Computed values

## CdEuGeSe₄ in #40
BEEF-vdW results
formation energy: -0.89 eV atom⁻¹

## Ca2Ge in Pnma
vdW-DF2 results
formation energy: -0.67 eV atom⁻¹

## CdCr₂S₄ thiospinel
PBE+D3 results
remark: D3 may have made this false
formation energy: -0.80 eV atom⁻¹

## hexagonal Mn₅Si₃ in #193
rev-vdW-DF2 results
formation energy: -0.34 eV atom⁻¹
expt.: formation enthalpy = -48 kcal/mol (D88, 298 K)

## Heusler Rh2MnGe in Fm-3m
PET-OMATPES (a learned potential that was trained on r2SCAN), at its own relaxed structure and not DFT's results
formation energy: -0.63 eV atom⁻¹

## Br₂Fe in #164
PBE results
formation energy: -0.43 eV atom⁻¹
expt.: formation enthalpy = -249.8 kJ/mol (298 K)

## brunogeierite (Fe₂GeO₄)
rVV10 results
formation energy: -1.37 eV atom⁻¹

## akimotoite (MgO₃Si) in #148
HSEsol results
formation energy: -2.95 eV atom⁻¹
expt.: formation enthalpy = -1509 kJ/mol (akimotoite, 298 K)

## laurite (RuS₂), r2SCAN-optimized structure
RPA results
formation energy: -0.66 eV atom⁻¹
expt.: formation enthalpy = -47 kcal/mol (298 K)

## CuAl2-type BFe₂
HSE06 results
formation energy: -0.15 eV atom⁻¹
expt.: formation enthalpy = -66.89 kJ/mol (powder, 298 K)

## C15 Cr₂Zr in #227
r2SCAN results
formation energy: 0.12 eV atom⁻¹

## Pr2Te4O11 in C2/c
r2SCAN, corrected for spin-orbit coupling results
formation energy: -1.93 eV atom⁻¹

## N₄Th₃ in #166
B3LYP results
formation energy: -1.79 eV atom⁻¹
expt.: formation enthalpy = -1298 kJ/mol, or -1.9218 eV/atom (298 K)

## BiP₂S₇Tl₂ in #15
SCAN results
formation energy: -0.44 eV atom⁻¹

## CrB-type BNi
r2SCAN+D4 results
formation energy: -0.27 eV atom⁻¹
expt.: formation enthalpy = -46 kJ/mol, or -0.2384 eV/atom (quoted from thermochemical reference data)

## B₄O₇Sr in #31
rVV10 results
formation energy: -2.74 eV atom⁻¹
expt.: formation enthalpy = -3332.6 kJ/mol (orthorhombic, 298 K)

## brucite H₂MgO₂
revPBE results
formation energy: -1.60 eV atom⁻¹
expt.: formation enthalpy = -924.3 kJ/mol (at 298 K)

## BaO₈SeV₂ in #62
vdW-DF2 results
formation energy: -2.41 eV atom⁻¹

## C15 ZrCo2 in Fd-3m
optB88-vdW results
formation energy: -0.35 eV atom⁻¹
expt.: formation enthalpy = -107 kJ/mol, or -0.371 eV/atom (298 K, direct synthesis calorimetry)

## cubic perovskite KMnF3 in Pm-3m
vdW-DF3-opt2 results
formation energy: -2.69 eV atom⁻¹

## CsCl-type CsAu in Pm-3m
LDA results
formation energy: -0.19 eV atom⁻¹

## Tl2Hg3S4 in C2/c
LDA results
formation energy: -0.23 eV atom⁻¹

## In₂Te₃ in #44
PBE+D3 results
formation energy: -0.25 eV atom⁻¹
expt.: In2Te3 (F-43m): formation enthalpy = -0.397 eV/atom (298 K)

## CeNi2Al3 in P6/mmm
optB88-vdW results
formation energy: -0.62 eV atom⁻¹

## AsNaS₂ in #14
OFR2 results
formation energy: -0.65 eV atom⁻¹

## FeI₂ in #164
r2SCAN+D3 results
remark: D3 may have made this false
formation energy: -0.33 eV atom⁻¹
expt.: formation enthalpy = -110 kJ/mol (CdI2 type)

## BFe₁₄Y₂ in #136
HSE06 results
formation energy: -0.06 eV atom⁻¹

## Cs2CdGe3Se8 in P212121
r2SCAN+D4 results
formation energy: -0.74 eV atom⁻¹

## B1 MgO
revPBE results
formation energy: -2.53 eV atom⁻¹
expt.: formation enthalpy = -143.84 kcal/mol (fcc, 298 K)

## KB3O5 in P21/c
BEEF-vdW, with its ensemble's spread results
formation energy: -2.41 eV atom⁻¹
expt.: K2B6O10 (phase not stated): formation enthalpy = -1107.4 kcal/mol (polycrystal, 298 K, solution calorimetry)

## I₄STl₆ in #128
r2SCAN+D4 results
formation energy: -0.68 eV atom⁻¹
expt.: formation enthalpy = -595.1 kJ/mol (298 K, EMF)

## BBe₄ in #129
B3LYP results
formation energy: -0.06 eV atom⁻¹
expt.: formation enthalpy = -18.8 kcal/mol (298 K)